1. Cu<sub>3</sub>Sn (I4/mmm, no. 139): PBEsol 300 K lattice-scattering resistivity in the basal plane 5.321 μΩ·cm, phonon-limited resistivity along the c axis at 300 K 6.186 μΩ·cm, λ<sub>ep</sub> 0.260, electronic mean free path ℓ at 300 K 17.73 nm [lab value: Cu3Sn (Cmcm): resistivity 8.93 μΩ cm (polycrystal, 295 K, van der Pauw); Cu3Sn (phase not stated): resistivity 8.93 μΩ cm (298 K)]
2. SrMg2Pt (R3m): r2SCAN 300 K lattice-scattering resistivity in the basal plane 15.89 μΩ·cm, phonon-limited resistivity along the c axis at 300 K 31.95 μΩ·cm, λ<sub>ep</sub> 0.402, electronic mean free path ℓ at 300 K 8.218 nm
3. BaLaPd2 (P4/mmm): r2SCAN 300 K lattice-scattering resistivity in the basal plane 23.92 μΩ·cm, phonon-limited resistivity along the c axis at 300 K 38.77 μΩ·cm, λ<sub>ep</sub> 0.404, electronic mean free path ℓ at 300 K 7.202 nm
4. Zr3Nb2WN6 (P3m1): r2SCAN 300 K lattice-scattering resistivity in the basal plane 91.00 μΩ·cm, phonon-limited resistivity along the c axis at 300 K 322.4 μΩ·cm, λ<sub>ep</sub> 0.964, electronic mean free path ℓ at 300 K 1.793 nm
5. TaTiC<sub>2</sub> (P4/mmm, no. 123): r2SCAN 300 K lattice-scattering resistivity in the basal plane 15.32 μΩ·cm, phonon-limited resistivity along the c axis at 300 K 14.42 μΩ·cm, λ<sub>ep</sub> 0.520, electronic mean free path ℓ at 300 K 6.543 nm
6. In<sub>3</sub>Sb<sub>2</sub> (P-3m1, no. 164): r2SCAN (remark: doubtful) 300 K lattice-scattering resistivity in the basal plane 51.81 μΩ·cm, phonon-limited resistivity along the c axis at 300 K 84.17 μΩ·cm, λ<sub>ep</sub> 0.850, electronic mean free path ℓ at 300 K 4.064 nm
7. BaRh<sub>2</sub>B<sub>2</sub> (I4/mmm, no. 139): r2SCAN 300 K lattice-scattering resistivity in the basal plane 20.43 μΩ·cm, phonon-limited resistivity along the c axis at 300 K 48.21 μΩ·cm, λ<sub>ep</sub> 0.257, electronic mean free path ℓ at 300 K 12.59 nm
8. V<sub>6</sub>CO<sub>2</sub> (P-31m, no. 162), fixed Ti<sub>6</sub>CO<sub>2</sub> cell: PBEsol (remark: doubtful) 300 K lattice-scattering resistivity in the basal plane 117.7 μΩ·cm, phonon-limited resistivity along the c axis at 300 K 53.25 μΩ·cm, λ<sub>ep</sub> 0.766, electronic mean free path ℓ at 300 K 1.453 nm
9. TiBC (P63/mmc): r2SCAN 300 K lattice-scattering resistivity in the basal plane 25.43 μΩ·cm, phonon-limited resistivity along the c axis at 300 K 26.03 μΩ·cm, λ<sub>ep</sub> 1.224, electronic mean free path ℓ at 300 K 2.802 nm
10. SrAl (I4/mmm): r2SCAN 300 K lattice-scattering resistivity in the basal plane 157.4 μΩ·cm, phonon-limited resistivity along the c axis at 300 K 62.82 μΩ·cm, λ<sub>ep</sub> 1.014, electronic mean free path ℓ at 300 K 2.601 nm
11. Nb<sub>2</sub>Ga (I4/mmm, no. 139): r2SCAN 300 K lattice-scattering resistivity in the basal plane 66.84 μΩ·cm, phonon-limited resistivity along the c axis at 300 K 39.30 μΩ·cm, λ<sub>ep</sub> 0.636, electronic mean free path ℓ at 300 K 2.211 nm
12. Ta<sub>2</sub>V<sub>2</sub>CN (P3m1, no. 156), fixed Ta<sub>2</sub>Nb<sub>2</sub>CN cell: PBEsol 300 K lattice-scattering resistivity in the basal plane 35.26 μΩ·cm, phonon-limited resistivity along the c axis at 300 K 34.08 μΩ·cm, λ<sub>ep</sub> 0.398, electronic mean free path ℓ at 300 K 4.520 nm
13. ScCo<sub>2</sub>BSi (I4mm, no. 107): r2SCAN 300 K lattice-scattering resistivity in the basal plane 13.77 μΩ·cm, phonon-limited resistivity along the c axis at 300 K 6.758 μΩ·cm, λ<sub>ep</sub> 0.227, electronic mean free path ℓ at 300 K 11.35 nm
14. Ti<sub>4</sub>In<sub>3</sub> (P6/mmm, no. 191): r2SCAN 300 K lattice-scattering resistivity in the basal plane 39.42 μΩ·cm, phonon-limited resistivity along the c axis at 300 K 15.08 μΩ·cm, λ<sub>ep</sub> 0.260, electronic mean free path ℓ at 300 K 8.746 nm
15. CaLaCu<sub>2</sub>As<sub>2</sub> (P-3m1, no. 164): r2SCAN 300 K lattice-scattering resistivity in the basal plane 51.99 μΩ·cm, phonon-limited resistivity along the c axis at 300 K 287.9 μΩ·cm, λ<sub>ep</sub> 0.405, electronic mean free path ℓ at 300 K 4.206 nm
16. TiP-type ZrAs (P6<sub>3</sub>/mmc, no. 194): PBEsol 300 K lattice-scattering resistivity in the basal plane 27.60 μΩ·cm, phonon-limited resistivity along the c axis at 300 K 40.40 μΩ·cm, λ<sub>ep</sub> 0.214, electronic mean free path ℓ at 300 K 9.719 nm [lab value: resistivity 393 μΩ cm (powder, 300 K, four-lead)]
17. Hf<sub>2</sub>GaN (R3m, no. 160), pressurized to 7.5 GPa: r2SCAN 300 K lattice-scattering resistivity in the basal plane 17.61 μΩ·cm, phonon-limited resistivity along the c axis at 300 K 33.62 μΩ·cm, λ<sub>ep</sub> 0.361, electronic mean free path ℓ at 300 K 7.835 nm
18. TiNbC (I4<sub>1</sub>md, no. 109), fixed TiVC cell: PBEsol 300 K lattice-scattering resistivity in the basal plane 24.55 μΩ·cm, phonon-limited resistivity along the c axis at 300 K 58.72 μΩ·cm, λ<sub>ep</sub> 0.423, electronic mean free path ℓ at 300 K 4.273 nm
19. CaAg<sub>5</sub>In (I-4m2, no. 119): r2SCAN 300 K lattice-scattering resistivity in the basal plane 15.75 μΩ·cm, phonon-limited resistivity along the c axis at 300 K 17.38 μΩ·cm, λ<sub>ep</sub> 0.401, electronic mean free path ℓ at 300 K 9.820 nm
20. Ba<sub>2</sub>CuZn (R3m, no. 160): r2SCAN 300 K lattice-scattering resistivity in the basal plane 43.17 μΩ·cm, phonon-limited resistivity along the c axis at 300 K 54.30 μΩ·cm, λ<sub>ep</sub> 0.491, electronic mean free path ℓ at 300 K 4.855 nm
21. Pt<sub>2</sub>NiSi<sub>6</sub> (P-3m1, no. 164): r2SCAN 300 K lattice-scattering resistivity in the basal plane 19.93 μΩ·cm, phonon-limited resistivity along the c axis at 300 K 29.30 μΩ·cm, λ<sub>ep</sub> 0.418, electronic mean free path ℓ at 300 K 8.657 nm
22. ScCoAl<sub>5</sub> (P4/mmm, no. 123): r2SCAN 300 K lattice-scattering resistivity in the basal plane 8.713 μΩ·cm, phonon-limited resistivity along the c axis at 300 K 20.79 μΩ·cm, λ<sub>ep</sub> 0.194, electronic mean free path ℓ at 300 K 16.11 nm
23. Ti<sub>2</sub>NbC<sub>2</sub>Si (P6<sub>3</sub>mc, no. 186): r2SCAN 300 K lattice-scattering resistivity in the basal plane 15.13 μΩ·cm, phonon-limited resistivity along the c axis at 300 K 29.79 μΩ·cm, λ<sub>ep</sub> 0.299, electronic mean free path ℓ at 300 K 10.23 nm
24. Hf<sub>2</sub>Al (P6<sub>3</sub>/mmc, no. 194): r2SCAN 300 K lattice-scattering resistivity in the basal plane 49.55 μΩ·cm, phonon-limited resistivity along the c axis at 300 K 34.77 μΩ·cm, λ<sub>ep</sub> 0.524, electronic mean free path ℓ at 300 K 3.214 nm
25. TaVB<sub>4</sub> (P6/mmm, no. 191), (2,2) superlattice: PBEsol 300 K lattice-scattering resistivity in the basal plane 9.300 μΩ·cm, phonon-limited resistivity along the c axis at 300 K 12.58 μΩ·cm, λ<sub>ep</sub> 0.466, electronic mean free path ℓ at 300 K 7.678 nm
26. ordered W<sub>0.5</sub>Mo<sub>0.5</sub>Pt (I4/mmm, no. 139): r2SCAN 300 K lattice-scattering resistivity in the basal plane 32.27 μΩ·cm, phonon-limited resistivity along the c axis at 300 K 23.88 μΩ·cm, λ<sub>ep</sub> 0.636, electronic mean free path ℓ at 300 K 4.605 nm
27. Li<sub>6</sub>InSn (P-6m2, no. 187): r2SCAN 300 K lattice-scattering resistivity in the basal plane 41.12 μΩ·cm, phonon-limited resistivity along the c axis at 300 K 29.81 μΩ·cm, λ<sub>ep</sub> 0.834, electronic mean free path ℓ at 300 K 4.589 nm
28. YIn<sub>3</sub> (P6<sub>3</sub>/mmc, no. 194): PBEsol 300 K lattice-scattering resistivity in the basal plane 33.13 μΩ·cm, phonon-limited resistivity along the c axis at 300 K 32.76 μΩ·cm, λ<sub>ep</sub> 0.545, electronic mean free path ℓ at 300 K 5.679 nm [lab value: YIn3 (Pm-3m): resistivity 8 μΩ cm (single crystal, 295 K, four-wire resistance)]
29. Nb5In (P4/mmm): r2SCAN 300 K lattice-scattering resistivity in the basal plane 24.05 μΩ·cm, phonon-limited resistivity along the c axis at 300 K 49.06 μΩ·cm, λ<sub>ep</sub> 0.599, electronic mean free path ℓ at 300 K 4.456 nm
30. HfVN<sub>2</sub> (P-6, no. 174), fixed NbVN<sub>2</sub> cell: PBEsol 300 K lattice-scattering resistivity in the basal plane 32.54 μΩ·cm, phonon-limited resistivity along the c axis at 300 K 52.61 μΩ·cm, λ<sub>ep</sub> 0.361, electronic mean free path ℓ at 300 K 3.640 nm
31. WZrGe<sub>2</sub> (P-6m2, no. 187), fixed WTiGe<sub>2</sub> cell: PBEsol 300 K lattice-scattering resistivity in the basal plane 13.98 μΩ·cm, phonon-limited resistivity along the c axis at 300 K 30.95 μΩ·cm, λ<sub>ep</sub> 0.367, electronic mean free path ℓ at 300 K 8.594 nm
32. WSn (P6/mmm, no. 191): r2SCAN 300 K lattice-scattering resistivity in the basal plane 33.39 μΩ·cm, phonon-limited resistivity along the c axis at 300 K 13.10 μΩ·cm, λ<sub>ep</sub> 0.489, electronic mean free path ℓ at 300 K 6.207 nm